Calculations on rhombohedral Cs3Ag3As2 (R-3m, No. 166) (at the lattice parameters of Cs3Ag3P2) with HSE06 yield a computed E_gap of 1.97 eV. Calculations on tetragonal zinc thioaluminate (P-42m, No. 111) (at the lattice parameters of ZnAl2Se4) with DD-RSH-CAM yield a computed E_gap of 3.85 eV. Measurements on unstrained ZnAl2S4 (Fd-3m) find a band gap of 3.5 eV (single crystal, 300 K, optical absorption edge). With HSEsol, we obtain for tetragonal Bi2OS2 (P4/nmm, No. 129) a computed E_gap of 1.32 eV. In the lab, it shows an optical gap of 0.99 eV (from a Tauc plot that assumes a direct transition, at an unstated temperature, by diffuse reflectance, on a powder). With HSE06, we obtain for orthorhombic Cu2TeS (Cmc21, No. 36) a computed E_gap of 0.00 eV. With r2SCAN, we obtain for monoclinic Nb2AlC (Cm, No. 8) a computed E_gap of 0.00 eV. As measured, Nb2AlC (MAX phase, P63/mmc) has a band gap of 0 eV (a metal, no gap). With HSE06, we obtain for orthorhombic NbCo2B4 (Immm, No. 71) a computed E_gap of 0.00 eV. With HSE06, we obtain for orthorhombic MgHgS2 (Pmn21, No. 31) (at the lattice parameters of MgHgSe2) a computed E_gap of 2.36 eV. Calculations on triclinic Cs2Hg3Zr2S8 (P-1, No. 2) with MGGAC yield a computed E_gap of 2.95 eV. Calculations on tetragonal SrCaO2 (P4/mmm, No. 123) with HSE06 yield a computed E_gap of 4.94 eV. Calculations on rhombohedral Ag2Ni3In (R-3m, No. 166) with r2SCAN+rVV10 yield a computed E_gap of 0.00 eV. Calculations on Cu5Pb (R32) with HSE06 yield a computed E_gap of 0.00 eV. With HSE06, we obtain for monoclinic MgZnO2 (C2/m, No. 12) a computed E_gap of 4.03 eV. When Mg0.5Zn0.5O (alloy) is measured, the band gap is 4.5 eV (film). Calculations on hexagonal YAgGa (P-6m2, No. 187) with optB86b-vdW yield a computed E_gap of 0.00 eV. With r2SCAN+D3(BJ)-ATM+SOC, we obtain for monoclinic InAl2GaAsBi3 (Pm, No. 6) (P = 3 GPa) a computed E_gap of 0.00 eV. With DD-r2SCANH, we obtain for GaAlAs2 (Pmm2) a computed E_gap of 2.15 eV. With LC-ωPBE, we obtain for hexagonal YTlSSe (P-6m2, No. 187) (-3.6% uniaxial deformation along [0001]) a computed E_gap of 5.91 eV. Calculations on tetragonal ZnInSn (P4/nmm, No. 129) with r2SCAN-L yield a computed E_gap of 0.00 eV. With rVV10, we obtain for rhombohedral lithium hafnium chloride (R-3, No. 148) a computed E_gap of 3.90 eV. With r2SCAN, we obtain for rhombohedral Cu2GeCl6 (R-3, No. 148) a computed E_gap of 0.83 eV. With PBEsol+D3(BJ), we obtain for monoclinic Sn7GeAs8Se8 (P2, No. 3) a computed E_gap of 1.18 eV. With r2SCANh, we obtain for trigonal MgPb3Sn2S6 (P3m1, No. 156) (at the lattice parameters of MgPb3Sn2Se6) a computed E_gap of 1.50 eV. With AM05, we obtain for tetragonal ScPt2Sn (P4/mmm, No. 123) a computed E_gap of 0.00 eV. Calculations on cubic vanadium disulfide (Pa-3, No. 205) with HSE06 yield a computed E_gap of 2.62 eV. Calculations on GaB2P3 (P3m1) (at 4 GPa) with evGW@r2SCAN yield a computed E_gap of 0.86 eV. Calculations on Rb2PdS2 (Immm) (+1% uniaxial strain along [100], other dimensions held) with HSE06 yield a computed E_gap of 2.23 eV. With r2SCAN, we obtain for tetragonal Ag2ZnSiS4 (I-4, No. 82) (+1.6% uniaxial deformation along [110]) a computed E_gap of 2.10 eV. Experimentally, unstrained Ag2ZnSiS4 (monoclinic, Pc) has a band gap of 3.28 eV (direct). With LDA, we obtain for tetragonal Ca3Ag2Ge (P4/mmm, No. 123) a computed E_gap of 0.00 eV. With HSE06, we obtain for tetragonal K2HgSnSe4 (I-42m, No. 121) ((001)-plane biaxial strain: -3%) a computed E_gap of 2.37 eV. As measured, unstrained K2HgSnSe4 (tetragonal) has a band gap of 2.01 eV. Calculations on C49 zirconium disilicide (P = 3 GPa) with PBEsol yield a computed E_gap of 0.00 eV. When ZrSi2 (Cmcm) at ambient pressure is measured, the band gap is 0 eV (metallic, no gap). Calculations on trigonal Si2GeSn (P3m1, No. 156) with HISS+SOC (remark: doubtful) yield a computed E_gap of 0.20 eV. Calculations on CdHgZn2S4 (P-42m) with PBEsol+U yield a computed E_gap of 1.01 eV. Calculations on CaAgAl6 (P4/mmm) with HSE06 yield a computed E_gap of 0.00 eV.